Computed values

HSE06 gives P_Se in TaPtSe2Te2 (space group P-3m1) (1 of 8 replaced) (remark: doubtful: it includes the strain energy of another functional's geometry) a substitution energy of 0.61 eV. HSE06+D3(BJ) gives Bi_Se in 2H beta-GaSe (1 of 16 replaced) a theoretical electronic gap between occupied and empty levels of 0.000 eV. PBEsol predicts that the (10-10) face of ε-Fe3Ge (8.8 Å thick film) has a magnetic moment per atom of 1.52 Bohr magnetons per atom. HSE06 gives Ti2CoAl3 (space group P63/mmc) (remark: doubtful) a B0 of 121 GPa. r2SCAN predicts that neutral v_C (site 3 of 3) in Zr2CN (space group P3m1) (36-site supercell, all Δμ = 0 relative to the elemental phases) has an E_f of 1.73 eV. r2SCAN gives Mn_Fe in FePd6In (space group P4/mmm) (1 of 4 replaced) a substitution energy of -0.86 eV. PET-OMat-S (machine-learned potential) gives Cd_Mg in MgZrRhZn (space group F-43m) (1 of 8 replaced) a substitution energy of 0.44 eV. vdW-DF-C09 predicts that neutral Y_La in LaYAsSb (space group R3m) (28-site supercell, all Δμ = 0 relative to the elemental phases) (remark: doubtful: it includes the strain energy of another functional's geometry) has an E_f of 0.17 eV. HSE06 gives Al substituting for B in MnB2TiO6 (space group R-3) (25% Al) a theoretical max. energy gap near EF of 3.276 eV, a theoretical electronic gap between occupied and empty levels of 3.276 eV, a total magnetic moment per cell of 10 μB and a highest spin magnetic moment among all atomic sites of 4.455 μB. PBEsol gives Ti3Zn2O (space group P4132) a volume of 12.8 A^3/atom. HSE12s gives KRhF6 (space group R-3) a highest spin magnetic moment among all atomic sites of 1.294 μB. HSE06 gives neutral v_La (site 2 of 2) in La3Ag3Zn8 (space group C2/m) (periodic cell with 28 atoms) a D(E) averaged from about 0.4 eV below to about 0.4 eV above EF of 0.465 states/eV per atom. PBEsol gives Sr8ZnAg (space group Cmmm) a speed of sound (longitudinal, polycrystalline) of 2.959 km/s, a polycrystalline shear wave velocity of 1.721 km/s and a ΘD (elastic) of 163.8 K. HSE06 predicts that the (100) face of Li3BrI2 (space group Imm2) (10.9 Å thick film) has a theoretical bandgap energy of 5.48 eV. When undoped Sr3V2O8 (R-3m) is measured, the band gap is 3.75 eV (powder, UV-vis diffuse reflectance). HSE06 gives As_V in Sr3V2O8 (space group R-3m) (1 of 4 replaced) a theoretical max. energy gap near EF of 5.493 eV and a theoretical electronic gap between occupied and empty levels of 5.493 eV. PET-OMat-S (machine-learned potential) predicts that Pt3Ni4 (space group R-3m) has a volume of 13.2 A^3/atom. HSE06 predicts that the (110) face of CaAuAgIn (space group F-43m) (4.9 Å thick film) has a WF of 3.02 eV. r2SCAN gives a neutral Zn-on-Si antisite (site 3 of 3) in Ca2Pt3ZnSi4 (space group P-4m2) (40-atom cell, from the pure elements) an E_f of 0.58 eV. HSE06 predicts that the (001) face of layered perovskite K2NiF4 (6.5 Å thick film) (remark: not the ground state) has a mean nearest-neighbour distance of 2.226 angstrom, a separation of the film's two opposite outermost atomic planes of 3.997 angstrom and a minimum nearest-neighbour distance of 1.999 angstrom. HSE06+D3 predicts that an ultrathin sheet of Bi2OS2 (space group C2/m) (1-layer-thick film) has an ionization potential of 5.84 eV. PBEsol predicts that a neutral Rh-on-Al antisite (site 4 of 4) in Rh2Ni5Al7 (space group P2/m) (28-atom cell) has a D(E) averaged from about 0.4 eV below to about 0.4 eV above EF of 0.521 states/eV per atom. HSE06 gives Pb_Mo (next to 2 V and 6 W) in VW5Mo6 (space group Immm) (1 of 12 replaced) a D(E) averaged from about 0.4 eV below to about 0.4 eV above EF of 0.404 states/eV per atom. PBEsol gives Mg3Pd12Ga (space group P4/mmm) a D(E) averaged from about 0.4 eV below to about 0.4 eV above EF of 0.823 states/eV per atom. PBEsol gives W6CoRh5 (space group P1) a volume of 14.2 A^3/atom. HSE06 gives Pt substituting for Pd (site 1 of 2) in MgPd2Cu (space group I4/mmm) (1 in 16) (remark: doubtful: it includes the strain energy of another functional's geometry) a substitution energy of -0.06 eV. r2SCAN predicts that neutral N_i in Pd9Au2Ag (space group P4/mmm) (periodic cell with 24 atoms) has a maximum host-atom displacement of 0.197 angstrom. HSE06 predicts that Pb_Ga in LaGa2 (space group Fd-3m) (3.12% Pb-doped) has a D(E) averaged from about 0.4 eV below to about 0.4 eV above EF of 0.397 states/eV per atom. HSE06+D3(BJ) gives neutral Al_Ti in TiAl2Cl8 (space group C2/c) (periodic cell with 44 atoms) a theoretical max. energy gap near EF of 2.827 eV, a theoretical electronic gap between occupied and empty levels of 1.633 eV, a total magnetic moment per cell of 7 μB and a highest spin magnetic moment among all atomic sites of 1.646 μB. HSE06 gives the (11-20) face of SrNiAl2 (space group R3m) (6.3 Å thick film) a theoretical bandgap energy of 0.00 eV. r2SCAN gives ZrNb3C2N2 (space group P4/mmm) a lattice parameter along the a axis of 3.170 angstrom and a lattice constant c of 9.035 angstrom. r2SCAN gives the (100) face of YScAs (space group P4/nmm) (6.1 Å thick film) a γ_surf of 1.27 J m-2. HSE06 gives YInV2O8 (space group I-4m2) a CBM effective mass of 1.82 m0.